Computed values

| compound | space group | system | functional | remark | result | measured |
|---|---|---|---|---|---|---|
| ZnSnO3 | R3c, #161 | +2% biaxial strain in the (0001) plane | rigid-ion Morse (force field) | - | strain-induced change in total energy 8.898 meV per atom; direction-averaged in-plane stress σip (positive for tension) 6.314 GPa | - |
| rock-salt HgS | - | - | PET-OMat-S (machine-learned potential) | - | formation energy per atom 0.04 eV per atom | HgS (cinnabar, P3121): formation enthalpy = -13.9 kcal/mol (298 K) |
| Ag5CuGaSn | Pmm2, #25 | +1.5% uniaxial strain along [100] | DFT-PBE | - | unit cell dimension a 4.748 Å; cell parameter along the b axis 5.923 Å; c-axis lattice parameter 5.063 Å; ρ_calc 9.229 g/cm³; mean NN distance 2.848 Å; minimum first-shell distance around Ga 2.827 Å | - |
| WSeTe | - | freestanding sheet, +0.5% uniaxial strain along a shortest lattice vector | DFT-r2SCAN | - | conduction band minimum below the vacuum level 3.65 eV | - |
| Ba2TiRuO6 | Fm-3m, #225 | +4.5% shear strain between [110] and [001] | DFT-PBE | - | DOS within ~0.2 eV of EF 0.246 states/eV per atom; spin polarization ratio near the Fermi energy -85.04 %; maximum local spin moment 1.346 μB; strain-induced change in total energy 8.200 meV per atom; shear stress σs 4.464 GPa | - |
| NbS2Br2 | - | freestanding sheet | DFT-PBEsol | - | conduction band minimum below the vacuum level 3.98 eV | - |
| CuGe2Sn3O6 | P4mm, #99 | - | rSCAN | - | magnetic moment per atom 0.01 μB/atom | - |
| HfSiO4 | Fmmm, #69 | - | DFT-r2SCAN | - | formation energy per atom -3.24 eV per atom | HfSiO4 (hafnon (zircon structure), I41/amd): formation enthalpy = -2050.6 kJ/mol (298 K, drop solution calorimetry) |
| WMoN2 | P-3m1 | - | DFT-PBEsol | without LO-TO splitting | top zone-centre optical mode 632 cm^-1 | - |
| LuScAl2O6 | P4/mmm | - | r2SCAN+rVV10 | - | orientationally averaged effective hole mass (harmonic average) 0.709 mₑ | - |
| WC-type MoN | P-6m2, #187 | -3% biaxial strain in the (0001) plane | DFT-PBE | - | DOS within ~0.2 eV of EF 0.538 states/eV per atom; average Fermi velocity 6.597 10⁵ m/s; strain-induced change in total energy 39.06 meV per atom; direction-averaged in-plane stress σip (positive for tension) -21.44 GPa | - |
| Ti4Ru5Ni | P4/mmm, #123 | - | DFT-r2SCAN | - | DOS within ~0.2 eV of EF 0.475 states/eV per atom; spin polarization ratio near the Fermi energy -16.06 %; maximum local spin moment 1.014 μB | - |
| Ta2NbWO8 | C2/m, #12 | -1.2% biaxial strain in the (001) plane | DFT-PBE | - | DOS within ~0.4 eV of EF 0.434 states/eV per atom; strain-induced change in total energy 3.124 meV per atom; direction-averaged in-plane stress σip (positive for tension) -3.482 GPa | - |
| Ta2WSi3C6 | P3m1 | - | DFT-PBE | - | formation energy per atom 0.09 eV per atom | - |
| CdZn2Te3 | P3m1, #156 | +1% uniaxial strain along [1-100] | bond-order (force field) | - | strain-induced change in total energy 0.373 meV per atom; uniaxial normal stress (compression negative) 0.419 GPa | - |
| HfSnO4 | P21/c, #14 | +1% uniaxial strain along [001] | HSE06@PBE | - | calculated Eg^dir 4.334 eV | - |
| LuOCl | P4/nmm | - | DFT-PBE | - | ρ_calc 6.550 g/cm³; mean NN distance 2.447 Å; unit cell dimension a 3.701 Å; c-axis lattice parameter 8.381 Å; average of the 4 shortest interatomic distances from the Lu site 2.162 Å | - |
| Sc3In2N5 | I4/mmm, #139 | +1% biaxial strain in the (001) plane | DFT-PBE | - | calculated band-gap energy 0.48 eV | - |
| Ba2ZrTiO6 | Pmm2, #25 | - | DFT-PBE | - | calculated band-gap energy 2.41 eV | Ba2ZrTiO6 (alloy, Pm-3m): band gap = 3.3 eV (diffuse reflectance) |
| CoNiCu | P3m1, #156 | - | EAM (force field) | - | incompressibility 155 GPa | - |
| CoAgAl | I4mm, #107 | +0.8% uniaxial strain along [001] | PET-OMAD-S (machine-learned potential) | - | V/N 13.4 Å^3/atom | - |
| ZnO | - | +1.5% biaxial strain in the (0001) plane | HSE06@PBE | - | calculated band-gap energy 2.44 eV | unstrained ZnO (wurtzite, P63mc): band gap = 3.2 eV |
| In5PAs4 | Cm | -4.5% biaxial strain in the (001) plane | DFT-r2SCAN | - | V/N 26.5 Å^3/atom | - |
| Li4V3SbO8 | C2/m | - | PBE+U | - | magnetic moment per atom 0.12 μB/atom | - |
| Cs3Sb | Fm-3m, #225 | at 2 GPa | r2SCAN+D3(BJ)-ATM | - | lowest zone-center optical phonon frequency (negative if imaginary) 58.82 cm^-1; mean high-frequency relative permittivity 6.933; static refractive index n(0) averaged over directions 2.633; birefringence (ne − no) 0.000 | Cs3Sb (phase not stated) at ambient pressure: refractive index = 2.96 (at 532 nm) |
| VPtSi | F-43m, #216 | on the lattice of VCoSi | PET-OMat-S (machine-learned potential) | - | incompressibility 413 GPa | - |
| corundum-type In2O3 | R-3c | - | DFT-r2SCAN | - | energy difference ΔE with respect to the Pbcn phase -17.86 meV per atom | - |
| Al2AsSb | P3m1 | -1% biaxial strain in the (0001) plane | PET-OMAD-S (machine-learned potential) | without LO-TO splitting | top zone-centre optical mode 350 cm^-1 | - |
| Sn3SeO6 | P-1, #2 | - | rev-vdW-DF2 | - | electron effective mass m* 0.67 mₑ | - |
| PbCaZr2O6 | P4/mmm | - | HSE06@PBE | - | calculated Eg^dir 4.325 eV | - |
| Li2AgSn | Fm-3m, #225 | - | DFT-r2SCAN | - | V/N 17.1 Å^3/atom | volume = 17.68 Å³/atom (diffraction) |
| Pb3Zr2O7 | I4/mmm, #139 | at 6 GPa | DFT-PBE | - | electron effective mass m* 0.38 mₑ | - |